First-principles data

Calculations on lead hafnate (PbHfO3) in R-3, #148 with DFT-HSE06 (remark: doubtful: it relaxed to a cell whose proportions differ from the given one's by over 8%) yield a calculated smallest direct gap of 4.849 eV. In experiments on PbHfO3 (perovskite, Pbam), the band gap is 3.4 eV (optical measurement).

With BLYP, we obtain for the (010) surface of MgCdTe2 in Cm (9.2 Å film) a calculated smallest direct gap of 2.107 eV.

With DFT-HSE06, we obtain for BiLaCa2O6 in R-3, #148 a calculated smallest direct gap of 4.366 eV.

Calculations on the (10-10) facet of Sn3Pb3S2Se4 in P-3m1, #164 (10.9 Å film) with DFT-HSE06 yield a calculated smallest direct gap of 0.869 eV.